First-principles data

alpha-cristobalite silica (space group P4$_1$2$_1$2, No. 92), at T = 300 K by r²SCAN → lattice thermal conductivity κ$_L$ in the a direction 7.9 W/(m·K), b-axis lattice thermal conductivity 7.9 W/(m·K), κ$_L$ along c 8.6 W/(m·K) [measured: thermal conductivity 6 W/(m K) (α-cristobalite, 298 K, approximate value), thermal conductivity 6.15 W/(m K) (powder, 295 K)]